| Crystal | Space group | System | Theory | Remark | Result | expt. |
|---|---|---|---|---|---|---|
| MgZnSi2N4 | I-4 | - | HSE12s | - | theoretical band gap 4.71 eV | - |
| NiAs-type NbS | - | biaxially strained by -1.5% in the (10-10) plane | DFT-LDA | - | volume 14.9 Å³ per atom | unstrained NbS (P63/mmc): volume 15.42 Å³/atom (diffraction) |
| MnGe | P213 | at 15 GPa | DFT (PBEsol) | without LO-TO splitting | highest zone-center phonon frequency 369 cm⁻¹ | - |
| ordered Cd0.75Zn0.25Se0.25Te0.75 | R3m, no. 160 | - | DFT-LDA | doubtful: it includes the strain energy of another functional's geometry | formation energy -0.38 eV per atom | - |